DFT results

At the r2SCAN+rVV10 shifted to the HSE06 gap level, H2S [#57] shows a refractive index in the long-wavelength limit of 1.76, an electronic dielectric constant of 3.09, an optical constant n at 589 nm of 1.79, a double refraction at long wavelengths of 0.042, a Δn at 589 nm of 0.051 and an Abbe no. of 32. In experiments on H2S (Pbcm), the refractive index is 1.633 (film, at 670 nm, 80 K, two-angle laser interferometry).

According to r2SCAN+rVV10, AmTlBr3 [#63] has a distance to the convex hull of 40 meV atom⁻¹, a cohesion energy of 3.50 eV per atom, a ρ_calc of 6.76 g/cm^3 and a SOC-corrected formation energy of -1.531 eV per atom.